Simulation summary

1. beta-gallium oxide hydroxide: r2SCAN volume 7.9 Å3/atom [observed: GaO(OH) (Pnma): volume 8.22 Å³/atom (293 K, diffraction)]
2. monoclinic CaPb2TeO6 in P2_1/c: r2SCAN volume 14.5 Å3/atom
3. triclinic Re10Ga11Si9 in P1: r2SCAN volume 13.7 Å3/atom
4. β-sodium vanadium trioxide in Pnma: r2SCAN volume 13.7 Å3/atom [observed: volume 13.85 Å³/atom (diffraction)]
5. A-type yttrium(III) oxide: r2SCAN volume 13.5 Å3/atom [observed: Y2O3 (Ia-3): volume 14.87 Å³/atom (diffraction)]
6. orthorhombic Lu3Pd in Pnma: r2SCAN volume 25.4 Å3/atom
7. tetragonal Y3Ni4Si4 in I4/mmm: r2SCAN volume 16.4 Å3/atom
8. trigonal CdAl2Te4 in P3m1: vdW-DF3-opt2 volume 31.6 Å3/atom
9. orthorhombic barium dioxide (BaO2) in Pnma: r2SCAN volume 16.7 Å3/atom [observed: BaO2 (I4/mmm): volume 16.33 Å³/atom (diffraction)]
10. PrCo2Ga6 in P4/mmm: r2SCAN volume 16.1 Å3/atom
11. monoclinic sodium yttrium bromide (Na3YBr6) in C2/m: r2SCAN+rVV10 volume 30.0 Å3/atom
12. URuAl in P-62m: r2SCAN volume 18.4 Å3/atom